First-principles data

- intermetallic Nb2MnFe3 [P6_3/mmc, No. 194]: DFT-r2SCAN atomic volume 14 Å³ per atom
- SrNi4B [P6/mmm]: DFT-r2SCAN atomic volume 13 Å³ per atom
- intermetallic Sr2PdAu3 [Pmm2, No. 25]: DFT-r2SCAN atomic volume 25 Å³ per atom
- Cs3NbPoS3 [R3m, No. 160]: r²SCAN+rVV10 atomic volume 40 Å³ per atom
- Dy5Si3C [P6_3/mcm, No. 193]: DFT-r2SCAN atomic volume 22 Å³ per atom
- rubidium neptunium sulfide Rb3Np2S7 [Cmmm, No. 65]: r²SCAN+rVV10 atomic volume 28 Å³ per atom
- Ba6BiSe2Br3 [C2/m]: r²SCAN+rVV10 atomic volume 38 Å³ per atom
- cesium strontium cadmium chloride Cs3SrCd2Cl9 [P-3m1, No. 164]: r²SCAN+rVV10 atomic volume 31 Å³ per atom
- Ag2SiTeS4 [P1, No. 1]: r²SCAN+rVV10 atomic volume 22 Å³ per atom
- yttrium scandium nickel germanide YSc2Ni4Ge4 [Immm, No. 71]: DFT-r2SCAN atomic volume 15 Å³ per atom
- chromium molybdenum oxide Cr2MoO8 [Cmm2, No. 35]: r²SCAN+U+rVV10 atomic volume 13 Å³ per atom
- intermetallic Ru2FeAl [Fm-3m, No. 225]: DFT-r2SCAN atomic volume 13 Å³ per atom
- intermetallic ZrAu5 [P-62m, No. 189]: DFT-r2SCAN atomic volume 18 Å³ per atom
- ordered CaIn0.8Al0.2 [P4/mmm, No. 123]: DFT-r2SCAN atomic volume 28 Å³ per atom
- copper indium sulfide CuInS2 [Pnma, No. 62]: DFT-r2SCAN atomic volume 20 Å³ per atom [expt.: CuInS2 (I-42d): volume = 21.20 Å³/atom (diffraction)]
- PdPtAl3 [P3m1]: DFT-r2SCAN atomic volume 16 Å³ per atom